First-principles data

PBE gives V₆O₁₃ (space group C2/m, #12) a C33 of 198 GPa, a C44 of 59.5 GPa and a C66 of 52.8 GPa.
B3LYP predicts that NiPS₃ (space group C2/m, #12) (remark: it relaxed far from the starting structure) has a computed band gap of 3.12 eV. Measurements on it find a band gap of 1.6 eV.
DD-RSH-CAM with spin-orbit coupling gives NaCl-type LiBr (r2SCAN-optimized structure) a computed min. direct gap of 7.61 eV. In experiments on it, the band gap is 7.95 eV (NaCl structure).
PBEsol predicts that AgPd(IO₃)₃ (space group P1̄, #2) (remark: it relaxed far from the starting structure) has a cell length a of 7.109 angstrom, a lattice parameter b of 8.814 angstrom, a c-axis length of 7.746 angstrom, a unit-cell angle β of 85.52 degrees and a lattice angle γ of 91.64 degrees.